First-principles data

compound	space group	case	functional	remark	result	observed
CSi6Sn	R3m, no. 160	(0001) plane strained biaxially by +0.5%	PBE	-	lattice constant a 7.559 Å; lattice constant c 9.317 Å; density 3.233 g/cm³; mean distance to the nearest neighbour 2.182 Å; shortest distance from C to its first shell of neighbours 2.031 Å; longest distance from C to its first shell of neighbours 2.031 Å	-
BeCd4Te8Zn3	Pm, no. 6	-	PBE+D3	doubtful: it includes the strain energy of another functional's geometry	formation energy -0.4 eV/atom	-
HfNb3	P-6m2, no. 187	-	PBEsol	-	density 10.13 g/cm³; mean distance to the nearest neighbour 2.904 Å; lattice constant a 2.904 Å; lattice constant c 10.26 Å; mean distance from the Nb site to its 12 nearest neighbours 2.980 Å	-
coesite (O2Si)	-	-	PBEsol	without LO-TO splitting	highest zone-center phonon frequency 1203 cm-1	O2Si (P42/mnm): highest zone-centre phonon 966.2 cm⁻¹ (Raman)
MgNiO2	P-3m1, no. 164	-	PBE	doubtful	energy relative to the P3m1 order 38.05 meV/atom	-
Cu2CdTiTe4	I-42m	+1% uniaxial strain along [110], other dimensions held	PBE	-	mean distance to the nearest neighbour 2.658 Å; shortest distance from Cd to its first shell of neighbours 2.876 Å; longest distance from Cd to its first shell of neighbours 2.878 Å	-
CrN2Zr	P4/mmm, no. 123	-	revPBE	-	net magnetic moment 0.7 μB/atom	-
Re2FeB2	P4/mbm	-	r2SCAN	-	lattice constant a 5.375 Å; lattice constant c 3.436 Å; density 15.05 g/cm³; mean distance to the nearest neighbour 2.087 Å	-
Co8Ge3Si	P-6m2, no. 187	5 GPa	PBEsol	-	calculated band gap 0.0 eV	-
Ni4O5Zn	Immm, no. 71	-	PBEsol	-	density of states within about 0.2 eV of the Fermi level 0.605 states/eV per atom; spin polarisation near the Fermi level -18.67 %; largest spin moment on one atom 1.361 μB	-
Pb2Pt3STe	R3m, no. 160	(0001) plane strained biaxially by +1.5%	PBE	-	volume 24 Å³/atom	-
CHfNTi	R3m, no. 160	uniaxially strained by -0.5% along [11-20]	PBE	-	density of states within about 0.2 eV of the Fermi level 0.309 states/eV per atom; mean Fermi velocity 6.445 10⁵ m/s; energy relative to the unstrained cell 0.390 meV/atom; uniaxial stress, positive in tension -2.216 GPa	-
FeSn2W	P2_1, no. 4	(010) plane strained biaxially by +1.6%	PBEsol	-	volume 18 Å³/atom	-
GeHf2O8Si	I-4, no. 82	+2% equibiaxial strain in (100), other strain components zero	PBE	doubtful	energy relative to the unstrained cell 11.86 meV/atom	-
CdMnSe2	Cm, no. 8	uniaxially strained by +1.5% along [001]	PBE0	-	net magnetic moment 0.0 μB/atom	-
BCSi4Ti12	P-62m, no. 189	(0001) plane strained biaxially by -1.6%	SevenNet-l3i5 (machine-learned potential)	-	volume 14 Å³/atom	-
Bi4O8PbSr	Amm2, no. 38	-	PBE	-	density 8.656 g/cm³; mean distance to the nearest neighbour 2.339 Å; lattice constant a 11.78 Å; lattice constant b 3.517 Å; lattice constant c 11.65 Å; mean distance from the Bi site to its 6 nearest neighbours 2.435 Å	-
La3ScO6	Cm	-	PBE	doubtful	hole mass (harmonic mean over directions) 2.708 m_e	-
O4SiTi	F-43m, no. 216	-	r2SCAN	-	volume 20 Å³/atom	-
In3GaN4	Cc	-	r2SCAN	-	energy relative to the Cm order with 42% unlike pairs -7.543 meV/atom	-
Cl6CoCr	-	nanosheet	PBEsol+U	-	net magnetic moment 0.4 μB/atom	-
Ba2FeNbO6	P4/mmm, no. 123	-	PBE	not the ground state	density of states within about 0.2 eV of the Fermi level 0.261 states/eV per atom; spin polarisation near the Fermi level -44.67 %; largest spin moment on one atom 3.350 μB	-
AlGa2P3	P3m1, no. 156	with the lattice vectors of Ga2AlAs3	PET-OMat-S (machine-learned potential)	without LO-TO splitting	highest zone-center phonon frequency 373 cm-1	-
BSbO4	I-4	-	LDA	-	formation energy -1.7 eV/atom	-
O5V2	P-1, no. 2	-	PBE+D3(BJ)	doubtful	hole mass (harmonic mean over directions) 3.073 m_e	-
Rb2Ag4Co2O5	P21/c	-	PBE+U	-	formation energy -0.8 eV/atom	-
Ga3InS2Se2	P3m1, no. 156	uniaxially strained by -1.5% along [1-100]	LDA	-	volume 23 Å³/atom	-
Al5B2P7	Imm2, no. 44	(001) plane strained biaxially by -1.5%	mBJ	-	mean electron effective mass 0.41 m_e	-
Pt2SSe	P-6m2, no. 187	-	r2SCAN+rVV10	-	calculated band gap 0.0 eV	-
O2Ti	P3_221, no. 154	-	HSE06	-	calculated smallest direct gap 5.148 eV	O2Ti (anatase, I41/amd): smallest direct gap 3.5 eV
PtSi2C2Sn	Imm2	-	optB88-vdW	doubtful	density of states within about 0.2 eV of the Fermi level 0.147 states/eV per atom	-
SSeTi	-	nanosheet	WC	doubtful	work function 5.4 eV	-